Calculated properties

## NiS2, (100) film, about 9 Å thick
HISS results
computed band gap: 0.00 eV

## ScAlO3 in P2_1/m, #11, (010) surface, 8.1 Å film
r2SCAN+rVV10 results
computed band gap: 4.05 eV

## RuCoNi2 in P-6m2, #187, (11-20) surface, 6.4 Å film
HISS results
computed band gap: 0.00 eV

## Mg3Y3Hg3Tl2In in Imm2
DFT (r2SCAN) results
computed band gap: 0.00 eV

## Sc6Sn2S in P-3m1
SOGGA results
computed band gap: 0.00 eV

## ScVO4 in P2/c, (010) surface, 10.4 Å film
r2SCAN+rVV10 results
computed band gap: 2.57 eV
lab value: bulk ScVO4 (I41/amd): optical gap 3.49 eV (77 K, lowest band of the luminescence excitation spectrum)

## rock-salt LaTe
LAK results
computed band gap: 0.00 eV
lab value: band gap 0 eV (NaCl type, a metal, no gap)

## BaPdRhCd in Pmn21
hybrid DFT (HSE06) results
computed band gap: 0.00 eV

## WPtAu in P4/nmm, #129
SCAN+rVV10 results
computed band gap: 0.00 eV

## AuInBi in P3m1, #156, (11-20) surface, 7.0 Å film
hybrid DFT (HSE06) results
computed band gap: 0.00 eV

## Pb7Se6Te in C2/m, #12
HISS results
computed band gap: 0.89 eV

## Mg2Pb3S3Se2 in R3m, (11-20) surface, 8.1 Å film
AM05 results
remark: doubtful: the cells may differ in a second way, such as a distortion that only some of them made, so their differences needn't come from the stated change
computed band gap: 1.86 eV

## KTlLiRhF6 in F-43m
hybrid DFT (HSE06) results
computed band gap: 4.00 eV

## WCr8 in I4/mmm, #139, (110) surface, 18.2 Å film
DFT (r2SCAN) results
computed band gap: 0.00 eV

## MgCdTe2 in Cm, #8
hybrid DFT (HSE06) results
computed band gap: 2.32 eV

## CdAlInO4 in Imma, #74
sX-LDA results
computed band gap: 2.89 eV

## Rb4GaI5 in I4
hybrid DFT (HSE06) results
computed band gap: 4.11 eV

## ScZr2Ni2 in P4/mbm, #127, (100) surface, 3.6 Å film
hybrid DFT (HSE06) results
computed band gap: 0.00 eV

## TaW5Mo6 in Immm, #71
hybrid DFT (HSE06) results
computed band gap: 0.00 eV

## Hf2TiS4Se2 in C2/m, #12, nanosheet, 2 layers
HSE06+D3 results
computed band gap: 1.06 eV

## Hf2ZnN in R-3m, #166, (11-20) surface, 4.8 Å film
DFT (r2SCAN) results
computed band gap: 0.00 eV

## Ga2TeSe in P6_3mc, #186, nanosheet, 2 layers
HSE06+D3 results
computed band gap: 1.75 eV
lab value: GaTe0.5Se0.5 (alloy, monoclinic, C2/m): band gap 1.8 eV (nanostructure, photoluminescence)

## Ti2MnIn in P4/mmm, #123, (110) surface, 6.4 Å film
HISS results
computed band gap: 0.00 eV

## BeCu2Br4 in I-42m, #121, (100) surface, 8.4 Å film
sX-LDA results
computed band gap: 4.40 eV